Computed values

Within DFT (r2SCAN), hexagonal Hf3GaC2 (#194) is found to have a shear modulus of 130 GPa and a Young's modulus of 311 GPa.
Within DFT (r2SCAN), triclinic Cu4In3AlSe8 (#1) is found to have an energy of formation of -0.6 eV per atom.
trigonal TlCrTe2 (#164) was studied in DFT (r2SCAN) (remark: the magnetic order is undecided), where its largest atomic moment equals 3.29 μB, its magnetisation equals 0.00 T, its size of the spin polarisation at Fermi level equals 0.00 % and its lead of parallel spins over the best other order equals -1 meV per magnetic atom.
B1 gadolinium nitride was studied in r2SCAN+rVV10, where its largest atomic moment equals 6.92 μB, its magnetisation equals 2.68 T, its size of the spin polarisation at Fermi level equals 100 % and its lead of parallel spins over the best other order equals 11 meV per magnetic atom. As measured, it has a saturation moment per atom of 3.3 μB (0 K). As measured, GdN (Fm-3m) has an ordered moment of 7 μB (film, 79.4 nm, for Gd, SQUID saturation magnetisation).
The (001) surface plane of tetragonal Sr8Pd23PtO32 (#119) was studied in DFT (r2SCAN), where its surface energy equals 1.9 J/m².
The (11-20) surface plane of trigonal Fe2Co3Si (#164) was studied in DFT (r2SCAN), where its work function equals 4.9 eV.
cubic Pd7Ag (#225) was studied in DFT (r2SCAN), where its volume equals 15 Å³ per atom.
Within DFT (r2SCAN), the (311) surface plane of cubic BiMg2O4 (#227) is found to have an ionization potential of 4.8 eV.
Within r2SCAN+U, spessartine (Mn3Al2Si3O12) (remark: the magnetic order is undecided) is found to have a net moment of 0.0 μB per atom.
tetragonal AgIn2AsSe2 (#119) was studied in the study of doping limits (r2SCAN+rVV10, against HSE06's band edges), where its n-type doping limit below the conduction-band bottom equals -0.39 eV and its p-type doping limit above the valence-band top equals 0.37 eV.
The (001) surface plane of monoclinic Nb2Te (#11) was studied in r2SCAN+D4, where its work function equals 3.8 eV.
hexagonal Er3CuAu2Al3 (#189) was studied in DFT (r2SCAN), where its density equals 9.78 g/cm³, its energy above competing phases equals -22 meV/atom and its states at Fermi level equals 0.50 per eV per atom.
Within a search for hops corrected in HSE06 (with a learned potential, which alone relaxed some or all structures), cubic Y2Mn2O7 (#227) is found to have a migration barrier for interstitial Cu along the easiest path, by HSE06 of 1.975 eV.
Within OFR2, triclinic ordered TiGe0.125Si0.875 (#2) is found to have a density of 4.59 g/cm³ and a states at Fermi level of 0.25 per eV per atom.
orthorhombic MgHg2Se3 (#44) was studied in DFT (r2SCAN), where its bulk modulus equals 49 GPa.
Within DFT (r2SCAN), tetragonal Ti5GeSi2 (#140) is found to have an energy of formation of -0.8 eV per atom.